{"compound": "trigonal B6P2AsSb3", "space_group": "P3m1", "system": "biaxial ε_∥ = -1.6%, (10-10) plane", "method": "DFT (LDA)", "cell volume per atom [Å³ per atom]": 14.4}
{"compound": "orthorhombic Zr2N", "space_group": "Pnnm", "method": "MS0", "cell volume per atom [Å³ per atom]": 16.1}
{"compound": "ZnSiN2", "space_group": "R3m", "method": "DFT-PBEsol", "cell volume per atom [Å³ per atom]": 10.5}
{"compound": "monoclinic Ca3AlGa2Si2NbO14", "space_group": "C2", "system": "ε_[100] = +1%, uniaxial", "method": "DFT-PBEsol", "cell volume per atom [Å³ per atom]": 12.1}
{"compound": "NiAs-type ScTe", "system": "ε_[11-20] = +3%, uniaxial", "method": "PET-MAD-S 1.6 (machine-learned potential)", "cell volume per atom [Å³ per atom]": 26.1}
{"compound": "tetragonal Mg6In2O", "space_group": "P4/mmm", "method": "r2SCAN+rVV10", "cell volume per atom [Å³ per atom]": 18.8}
{"compound": "rhombohedral Bi2ScAlO6", "space_group": "R3", "system": "biaxial ε_∥ = -0.75%, (0001) plane", "method": "DFT (r2SCAN)", "cell volume per atom [Å³ per atom]": 12.3}
{"compound": "CaC2-type YC2", "measured": "volume = 13.95 Å³/atom (diffraction)", "method": "HSE03", "cell volume per atom [Å³ per atom]": 13.8}
{"compound": "KAu2P2", "space_group": "I4/mmm", "method": "PET-MAD-S 1.6 (machine-learned potential)", "cell volume per atom [Å³ per atom]": 20.0}
{"compound": "rhombohedral CaNiF6", "space_group": "R-3", "system": "ε_[1-100] = +1.5%, uniaxial", "method": "DFT (r2SCAN)", "cell volume per atom [Å³ per atom]": 12.9}
{"compound": "trigonal WPt3S8", "space_group": "P-3m1", "method": "GFN1-xTB (tight binding)", "remark": "doubtful: it relaxed to a cell whose proportions differ from the given one's by over 8%", "cell volume per atom [Å³ per atom]": 16.6}
{"compound": "tetragonal Ru2Rh", "space_group": "I4/mmm", "method": "r2SCAN+SOC", "cell volume per atom [Å³ per atom]": 13.6}
{"compound": "hexagonal Mg3Sr3As4P2", "space_group": "P-62m", "method": "DFT-PBEsol", "cell volume per atom [Å³ per atom]": 24.4}
{"compound": "B1 PbTe", "measured": "volume = 29.18 Å³/atom (diffraction)", "method": "hybrid DFT (HSE06)", "cell volume per atom [Å³ per atom]": 34.6}
{"compound": "orthorhombic MgSnAs2", "space_group": "Pna21", "method": "hybrid DFT (HSE06)", "cell volume per atom [Å³ per atom]": 27.7}
{"compound": "tetragonal Au2AgZn", "space_group": "P4/mmm", "system": "at a pressure of 8 GPa", "method": "DFT-PBEsol", "cell volume per atom [Å³ per atom]": 15.3}
{"compound": "orthorhombic BaMgF4", "space_group": "Cmcm", "measured": "BaMgF4 (Cmc21): volume = 14.53 Å³/atom (250 K, diffraction)", "method": "DFT (r2SCAN)", "cell volume per atom [Å³ per atom]": 14.2}
{"compound": "CdAs2", "space_group": "I4122", "method": "DFT (LDA)", "cell volume per atom [Å³ per atom]": 23.7}
{"compound": "hexagonal ScPt2Zn3", "space_group": "P6/mmm", "system": "biaxial ε_∥ = +0.5%, (0001) plane", "method": "PET-MAD-S 1.6 (machine-learned potential)", "cell volume per atom [Å³ per atom]": 16.3}
{"compound": "monoclinic Na3TaSe3S", "space_group": "Cm", "method": "DFT-PBEsol", "cell volume per atom [Å³ per atom]": 30.7}
{"compound": "zinc-blende GaAs", "space_group": "F-43m", "system": "+3% uniaxial strain along [001]", "measured": "unstrained GaAs (F-43m): volume = 22.59 Å³/atom (diffraction)", "method": "BLYP", "cell volume per atom [Å³ per atom]": 25.9}
{"compound": "rhombohedral ordered PbSe0.8Te0.2", "space_group": "R-3m", "system": "at a pressure of 2 GPa", "method": "PET-MAD-S 1.6 (machine-learned potential)", "cell volume per atom [Å³ per atom]": 29.5}
{"compound": "monoclinic PtTeSe", "space_group": "P2/m", "method": "HSE06+D3(BJ)", "cell volume per atom [Å³ per atom]": 21.2}
{"compound": "orthorhombic YNbO4", "space_group": "Cmcm", "measured": "YNbO4 (C2/c): volume = 12.22 Å³/atom (diffraction)", "method": "DFT-PBEsol", "cell volume per atom [Å³ per atom]": 16.1}
{"compound": "TaNb2N3", "space_group": "P4/mmm", "method": "PET-OMAD-S (machine-learned potential)", "cell volume per atom [Å³ per atom]": 12.5}
{"compound": "trigonal MgCd2S3", "space_group": "P-3m1", "system": "biaxial ε_∥ = -0.5%, (0001) plane", "method": "DFT-PBEsol", "cell volume per atom [Å³ per atom]": 18.9}
{"compound": "orthorhombic PbO2", "space_group": "Pnnm", "measured": "PbO2 (P42/mnm): volume = 13.87 Å³/atom (diffraction)", "method": "hybrid DFT (HSE06)", "cell volume per atom [Å³ per atom]": 13.9}
{"compound": "tetragonal HfTaSi2", "space_group": "P4/mmm", "method": "DFT-PBEsol", "cell volume per atom [Å³ per atom]": 15.9}
{"compound": "tetragonal ordered Cs0.5Li0.5Cl", "space_group": "P4/nmm", "method": "DFT (r2SCAN)", "cell volume per atom [Å³ per atom]": 28.4}
{"compound": "trigonal NaAgLiRhH6", "space_group": "P3m1", "method": "PET-OMat-S (machine-learned potential)", "cell volume per atom [Å³ per atom]": 12.1}
{"compound": "monoclinic I2BrF", "space_group": "C2/m", "method": "PBEsol+D3", "remark": "doubtful: it relaxed to a cell whose proportions differ from the given one's by over 8%", "cell volume per atom [Å³ per atom]": 28.5}
{"compound": "rhombohedral NiTe", "space_group": "R-3m", "system": "ε_[1-100] = -1%, uniaxial", "measured": "unstrained NiTe (P63/mmc): volume = 18.15 Å³/atom (diffraction)", "method": "rVV10", "cell volume per atom [Å³ per atom]": 22.1}